First-principles data

Cd2Zn3S3Se2 (space group R3m) was studied in PET-OMat-S (machine-learned potential), where its energy of formation equals -0.68 eV/atom. Within GGA-PBEsol, Pd3PtGe2Si2 (space group Pm) is found to have an energy of formation of -0.58 eV/atom. zeta-Nb4C3 was studied in GGA-PBEsol, where its energy of formation equals -0.63 eV/atom. Within PET-OMat-S (machine-learned potential), a two-dimensional crystal of In5GaTe2Se4 is found to have an energy of formation of -0.46 eV/atom. BiTaSe4 (space group Cm) was studied in GGA-PBE (remark: doubtful: it includes the strain energy of another functional's geometry), where its energy of formation equals -0.41 eV/atom. Within GGA-PBEsol, GeSi7 (space group Cmm2) (remark: doubtful: it includes the strain energy of another functional's geometry) is found to have an energy of formation of 0.12 eV/atom. ordered InSe0.5S0.5 (space group P63mc) was studied in PET-MAD-S 1.6+D3(BJ) (machine-learned potential), where its energy of formation equals -0.71 eV/atom. ordered Si2.5Ge0.5N4 (space group Cc) was studied in AM05 (remark: doubtful: it includes the strain energy of another functional's geometry), where its energy of formation equals -1.07 eV/atom. In4AlP4As (space group R3m) was studied in GGA-PBEsol, where its energy of formation equals -0.25 eV/atom. Within DFT-LDA, ordered NbAs0.5P0.5 (space group Imm2) (remark: doubtful: it includes the strain energy of another functional's geometry) is found to have an energy of formation of -0.92 eV/atom. Mg2SO (space group I-42d) was studied in DFT-LDA, where its energy of formation equals -2.09 eV/atom. Zn3SSe2 (space group Cmc21) was studied in r²SCAN, where its energy of formation equals -0.88 eV/atom. Experiment gives Na2TeO3 (P21/c) a formation enthalpy of -1003 kJ/mol. Within MS2, Na2TeO3 (space group P-3) (remark: doubtful: it includes the strain energy of another functional's geometry) is found to have an energy of formation of -1.59 eV/atom. Within r²SCAN, ordered AlAs0.25Sb0.75 (space group P-43m) (remark: doubtful: it includes the strain energy of another functional's geometry) is found to have an energy of formation of -0.34 eV/atom. Within GGA-PBEsol, Pb2OFCl (space group Cmme) (remark: doubtful: it includes the strain energy of another functional's geometry) is found to have an energy of formation of -1.63 eV/atom. A two-dimensional crystal of In2Ga2SSe3 (space group Cm) (1 monolayer) was studied in PBE+D3(BJ), where its energy of formation equals -0.49 eV/atom. Within MACE-MPA-0 (machine-learned potential), a two-dimensional crystal of BiSbTe3 (space group P2/m) (1 monolayer) (remark: doubtful: it includes the strain energy of another functional's geometry) is found to have an energy of formation of -0.20 eV/atom. Within MACE-MPA-0 (machine-learned potential), Hf2Co3GeSi3 (space group Amm2) is found to have an energy of formation of -0.50 eV/atom. Within WC, SnGe2SiO8 (space group P-1) is found to have an energy of formation of -1.92 eV/atom. TiSiC2 (space group P3m1) was studied in RPBE (remark: doubtful: it includes the strain energy of another functional's geometry), where its energy of formation equals -0.12 eV/atom. RuRhAl2 (space group P4/mmm) was studied in PET-OMat-S (machine-learned potential), where its energy of formation equals -0.89 eV/atom. Within GGA-PBEsol, HfMoAs2 (space group Imm2) is found to have an energy of formation of -0.67 eV/atom. KYF2I2 (space group R3m) was studied in DFT-LDA (remark: doubtful: it includes the strain energy of another functional's geometry), where its energy of formation equals -2.63 eV/atom. Within PET-MAD-S 1.6 (machine-learned potential), InGa2B3N3P3 (space group P31m) is found to have an energy of formation of -0.44 eV/atom. Within PBE+D3(BJ), InSb3Se3Te3 (space group Pm) is found to have an energy of formation of -0.23 eV/atom. Within PET-MAD-S 1.6 (machine-learned potential), ordered Mg0.5Cd0.5S (space group P3m1) is found to have an energy of formation of -1.26 eV/atom. When SiO2 (alpha quartz, P3121) is measured, the formation enthalpy is -910.94 kJ/mol, or -3.1471 eV/atom. Within GGA-PBEsol, seifertite (SiO2) (space group Pbcn) is found to have an energy of formation of -2.73 eV/atom. In the lab, InSe (R3m) shows a formation enthalpy of -118 kJ/mol (at 298 K). γ-InSe (space group R3m) was studied in r²SCAN (remark: doubtful: it includes the strain energy of another functional's geometry), where its energy of formation equals -0.68 eV/atom. Within vdW-DF-cx, TiTa2N3 (space group I4/mmm) (remark: doubtful: it includes the strain energy of another functional's geometry) is found to have an energy of formation of -1.62 eV/atom. La3Y3TaNbO14 (space group P1) was studied in TPSS (remark: doubtful: it includes the strain energy of another functional's geometry), where its energy of formation equals -3.39 eV/atom. Within GGA-PBE, Cs2Pb2I5Br (space group I4/mmm) is found to have an energy of formation of -1.18 eV/atom. Ti2TaNbO8 (space group Immm) was studied in GGA-PBE, where its energy of formation equals -2.84 eV/atom.